Simulation summary

MgPb₂SnTe₄ in C2/m, no. 12 / HSE06 hybrid DFT / calculated lowest direct band-gap energy E_dir 1.003 eV
Y4S2TeSeH4 in C2/m / HSE06 hybrid DFT / calculated lowest direct band-gap energy E_dir 2.718 eV
rock-salt CaO in Fm-3m, -1.5% uniaxial strain along [110] / HSE06 hybrid DFT / calculated lowest direct band-gap energy E_dir 5.636 eV [experimental value: unstrained CaO (NaCl type, Fm-3m): smallest direct gap 6.88 eV (single crystal, 2 K, direct gap at X point)]
cadmium silicon phosphide chalcopyrite / r2SCAN0 / calculated lowest direct band-gap energy E_dir 2.798 eV [experimental value: smallest direct gap 2.71 eV (chalcopyrite, 90 K, thermoreflectance)]
AgBi₃O₆ in P2/m, no. 10, at the lattice parameters of CuBi₃O₆ / HSE06 hybrid DFT / calculated lowest direct band-gap energy E_dir 1.720 eV
Ca₄PCl₅ in C2/m, no. 12 / DD-RSH-CAM / calculated lowest direct band-gap energy E_dir 4.024 eV
β-lutetium pyrosilicate, P = 12 GPa / PBE0-1/3 / calculated lowest direct band-gap energy E_dir 8.308 eV [experimental value: Lu2Si2O7 (C2/m) at ambient pressure: optical gap 7.15 eV (10 K, exciton peak in synchrotron VUV luminescence excitation)]
Mg2GeSe4 in Fd-3m, at 1.5 GPa / HSE12 / calculated lowest direct band-gap energy E_dir 0.564 eV [experimental value: Mg2GeSe4 (orthorhombic, Pnma) at ambient pressure: band gap 2.02 eV (single crystal)]
Pb2MgSnSe4 in P2/m, +2.25% uniaxial strain along [010] / HISS / calculated lowest direct band-gap energy E_dir 0.288 eV
K₂Na₂OSe in P4mm, no. 99 / HSE06 hybrid DFT / calculated lowest direct band-gap energy E_dir 2.858 eV
CdBe3S2Te2 in Pm / DFT (PBEsol) / calculated lowest direct band-gap energy E_dir 1.372 eV
Ga₂Al₃P₄As in Imm2, no. 44, P = 4 GPa / HSE06 hybrid DFT / calculated lowest direct band-gap energy E_dir 2.188 eV
SiBr4 in I-42m, at 2 GPa / vdW-DF2 / calculated lowest direct band-gap energy E_dir 3.373 eV
beta-bismuth tetratitanate, +1% axial strain along [010] at fixed cross-section / HSE06 hybrid DFT / calculated lowest direct band-gap energy E_dir 3.997 eV / elastic strain energy 1.277 meV per atom / σ_uniaxial (tensile > 0) 3.329 GPa
CaLa₂ZrO₆ in R3, no. 146 / HSE06 hybrid DFT / calculated lowest direct band-gap energy E_dir 6.130 eV
Ga₇PAs₆ in I4̄m2, no. 119 / HSE06 hybrid DFT / calculated lowest direct band-gap energy E_dir 1.455 eV / hole eff. mass (directional harmonic avg.) 0.147 m0